With r2SCAN+D3(BJ)-ATM, we obtain for Ba4 S2 Se1 Te1 (Pmmm) a volume of 36.4 Å^3/atom. With DFT-PBEsol, we obtain for NaLiAu2Pb2Te4 (P2) (-1% uniaxial strain along [100]) a volume of 29.3 Å^3/atom. Measurements on unstrained Pd (Fm-3m) find a volume of 14.71 Å³/atom (diffraction). With mBEEF, we obtain for face-centered cubic Pd ((110) biaxial strain, ε = -0.8%) a volume of 14.6 Å^3/atom. With hybrid DFT (HSE06), we obtain for Mn1 Pb2 Sc3 (P3̄m1) a volume of 22.7 Å^3/atom. With r2SCAN+SOC, we obtain for Hf1 P2 Ru2 Zr1 (P4̄m2) a volume of 17.5 Å^3/atom. Measurements on AuSn (P63/mmc) find a volume of 22.35 Å³/atom (diffraction). Calculations on delta-AuSn (P6₃/mmc) with DFT (LDA) yield a volume of 22.0 Å^3/atom. With MACE-MPA-0 (machine-learned potential), we obtain for Li5In4 (P-3m1) a volume of 19.5 Å^3/atom. With PET-OMAD-S (machine-learned potential), we obtain for Al5 As1 Ga1 P5 (Cm) a volume of 20.8 Å^3/atom. Calculations on Au1 Cs1 F6 (R3̄m) with r2SCAN+SOC yield a volume of 18.6 Å^3/atom. Calculations on AlRuPdIn (F-43m) with HISS+SOC yield a volume of 15.0 Å^3/atom. Measurements on B1 Cl3 (P63/m) at ambient pressure find a volume of 26.21 Å³/atom (diffraction). Calculations on B1 Cl3 (P6₃/m) (at 2 GPa) with r2SCAN+D3(BJ) yield a volume of 21.7 Å^3/atom. With r2SCAN+SOC, we obtain for P1 S1 Se2 Tl1 (Immm) a volume of 27.7 Å^3/atom.